Q: What does DFT-r2SCAN give for BeZnSi<sub>2</sub>As<sub>4</sub> (space group P1)?
A: The directionally averaged hole effective mass (harmonic mean) is 0.244 m0 and the energy difference ΔE with respect to the I-4 ordered configuration is -0.945 meV atom⁻¹.

Task: estimate the DFT-PBEsol result for B2 LuZn (-0.8% isotropic strain within the (001) plane).
Answer: cell volume per atom 20.1 Å³ per atom
In experiments on unstrained LuZn (Pm-3m), the volume is 21.27 Å³/atom (diffraction).

Q: What does DFT-PBEsol give for GeTiO<sub>3</sub> (space group I4/m)?
A: The conduction-band effective mass is 0.77 m0.

Task: estimate the AM05 result for FeSn<sub>2</sub> (space group Fddd) (spin-restricted).
Answer: D(E) averaged from about 0.4 eV below to about 0.4 eV above E<sub>F</sub> 1.036 states/eV per atom